CaMn3O6 (P21/c): theory against experiment

### Volume
| source | value | notes |
|---|---|---|
| lab | 10.85 Å³/atom | diffraction |
| r2SCAN+U | 10.9 Å³/atom | calculated |